MACE-MPA-0 (machine-learned potential) predicts that tetragonal Au₂In₃Ir (P4/mmm, tetragonal) (at the lattice parameters of Mg₃IrAu₂) (remark: without LO-TO splitting) has a maximum zone-center phonon frequency (no LO-TO splitting) of 202 cm⁻¹.
PET-OMat-S (machine-learned potential) predicts that orthorhombic OPdRb₂Se (Imm2, orthorhombic) (remark: without LO-TO splitting) has a maximum zone-center phonon frequency (no LO-TO splitting) of 388 cm⁻¹.
HSE06 predicts that MnP-type PdSi (Pnma) (-3.6% uniaxial strain along [001]) (remark: without LO-TO splitting) has a maximum zone-center phonon frequency (no LO-TO splitting) of 385 cm⁻¹.
HSE06 predicts that hexagonal PtRhTa (P6₃/mmc, hexagonal) (at the lattice parameters of TaRhCo) (remark: without LO-TO splitting) has a maximum zone-center phonon frequency (no LO-TO splitting) of 290 cm⁻¹.
LDA predicts that cubic IrPSe (P2₁3, cubic) (remark: without LO-TO splitting) has a maximum zone-center phonon frequency (no LO-TO splitting) of 428 cm⁻¹.
PBEsol predicts that orthorhombic Mo₃Ru₂V₆Zn (Immm, orthorhombic) (remark: without LO-TO splitting) has a maximum zone-center phonon frequency (no LO-TO splitting) of 311 cm⁻¹.
PBEsol predicts that α-iron disilicide (remark: without LO-TO splitting) has a maximum zone-center phonon frequency (no LO-TO splitting) of 554 cm⁻¹.
PBEsol gives rhombohedral Bi₂CaO₆Sn (R3, rhombohedral) (uniaxial [112̄0] strain of -0.5%) (remark: without LO-TO splitting) a maximum zone-center phonon frequency (no LO-TO splitting) of 594 cm⁻¹.
PBEsol predicts that monoclinic CaK₂Te₄Zn₂ (C2/m, monoclinic) (at the lattice parameters of K₂CaCd₂Te₄) (remark: without LO-TO splitting) has a maximum zone-center phonon frequency (no LO-TO splitting) of 204 cm⁻¹.
MACE-MPA-0 (machine-learned potential) predicts that RhNi2Ag3 (P4/mmm) (on the lattice of RhNi2Zn3) (remark: without LO-TO splitting) has a maximum zone-center phonon frequency (no LO-TO splitting) of 280 cm⁻¹.
SevenNet-0 (machine-learned potential) gives orthorhombic ScSi₂Y (Amm2, orthorhombic) (at the lattice parameters of YScGe₂) (remark: without LO-TO splitting) a maximum zone-center phonon frequency (no LO-TO splitting) of 308 cm⁻¹.
PET-OMAD-S (machine-learned potential) predicts that orthorhombic Ca₄F₄SeTe (Cmmm, orthorhombic) (ε_biax = +3% in the (001) plane, all other strains zero) (remark: without LO-TO splitting) has a maximum zone-center phonon frequency (no LO-TO splitting) of 343 cm⁻¹.
PET-OMAD-S+D3(BJ) (machine-learned potential) predicts that rhombohedral carbon dioxide (R3̄c, rhombohedral) (external pressure of 3 GPa) (remark: without LO-TO splitting) has a maximum zone-center phonon frequency (no LO-TO splitting) of 2399 cm⁻¹. In the lab, CO2 (alpha-CO2 (cubic), Pa-3) shows a highest zone-centre phonon of 2344 cm⁻¹ (film, 65 K, infrared transmission spectroscopy).
r2SCAN gives Al3BN2P2 (P-4m2) (at 12 GPa) (remark: without LO-TO splitting) a maximum zone-center phonon frequency (no LO-TO splitting) of 777 cm⁻¹.
PBEsol predicts that rhombohedral Ga₂LuN₅Sc₂ (R3̄m, rhombohedral) (remark: without LO-TO splitting) has a maximum zone-center phonon frequency (no LO-TO splitting) of 642 cm⁻¹.
PBEsol predicts that α-silicon nitride (remark: without LO-TO splitting) has a maximum zone-center phonon frequency (no LO-TO splitting) of 1013 cm⁻¹. When it is measured, the highest zone-centre phonon is 1034 cm⁻¹ (powder, Raman spectroscopy at room temperature).
PBEsol predicts that Tl3H2F (Immm) (at 1.5 GPa) (remark: without LO-TO splitting) has a maximum zone-center phonon frequency (no LO-TO splitting) of 601 cm⁻¹.
r2SCAN predicts that tetragonal CSi₁₃ (I4̄m2, tetragonal) (at the lattice parameters of Ge₁₃C) (remark: without LO-TO splitting) has a maximum zone-center phonon frequency (no LO-TO splitting) of 514 cm⁻¹.
PBEsol predicts that orthorhombic GaSiTi (Cmcm, orthorhombic) (external pressure of 9 GPa) (remark: without LO-TO splitting) has a maximum zone-center phonon frequency (no LO-TO splitting) of 434 cm⁻¹.
r2SCAN predicts that chalcopyrite zinc tin nitride (biaxial ε∥ = -0.5%, (001) plane) (remark: without LO-TO splitting) has a maximum zone-center phonon frequency (no LO-TO splitting) of 665 cm⁻¹.
PET-OMAD-S (machine-learned potential) predicts that orthorhombic PtSiY₂ (Amm2, orthorhombic) (remark: without LO-TO splitting) has a maximum zone-center phonon frequency (no LO-TO splitting) of 297 cm⁻¹.
r2SCAN predicts that tetragonal AuPd₃ (I4/mmm, tetragonal) (biaxial ε∥ = -2.25%, (100) plane) (remark: without LO-TO splitting) has a maximum zone-center phonon frequency (no LO-TO splitting) of 210 cm⁻¹.
MACE-MPA-0 (machine-learned potential) predicts that quaternary Heusler CoMnNiSn (biaxial ε∥ = +1%, (001) plane) (remark: without LO-TO splitting) has a maximum zone-center phonon frequency (no LO-TO splitting) of 202 cm⁻¹.
r2SCAN+rVV10 gives monoclinic MoPt₂S₆ (C2/m, monoclinic) (remark: without LO-TO splitting) a maximum zone-center phonon frequency (no LO-TO splitting) of 351 cm⁻¹.
r2SCAN predicts that WRuCoNi (Pmmm) (+1% biaxial strain in the (001) plane) (remark: without LO-TO splitting) has a maximum zone-center phonon frequency (no LO-TO splitting) of 265 cm⁻¹.
r2SCAN gives tetragonal BaCu₂O₂ (I4₁/amd, tetragonal) (external pressure of 3 GPa) (remark: without LO-TO splitting) a maximum zone-center phonon frequency (no LO-TO splitting) of 622 cm⁻¹.
PET-OMAD-S (machine-learned potential) predicts that cubic AlCuNbNi (F4̄3m, cubic) (remark: without LO-TO splitting) has a maximum zone-center phonon frequency (no LO-TO splitting) of 279 cm⁻¹.
PBEsol gives monoclinic BiO₈SbV₂ (P2, monoclinic) (biaxial ε∥ = +3%, (100) plane) (remark: without LO-TO splitting) a maximum zone-center phonon frequency (no LO-TO splitting) of 882 cm⁻¹.
r2SCAN gives monoclinic GaMgSe₂Te₂Tl (C2, monoclinic) (+3% shear, axes [001] and [010]) (remark: without LO-TO splitting) a maximum zone-center phonon frequency (no LO-TO splitting) of 259 cm⁻¹.
vdW-DF2 predicts that Rb2HgSe (Fm-3m) (remark: without LO-TO splitting) has a maximum zone-center phonon frequency (no LO-TO splitting) of 86 cm⁻¹.
PBEsol predicts that Mg2SeTe (R3m) (remark: without LO-TO splitting) has a maximum zone-center phonon frequency (no LO-TO splitting) of 296 cm⁻¹.
PBEsol gives tetragonal ordered Cs₀.₅K₀.₂₅Rb₀.₂₅CaSb (I4mm, tetragonal) (remark: without LO-TO splitting) a maximum zone-center phonon frequency (no LO-TO splitting) of 222 cm⁻¹.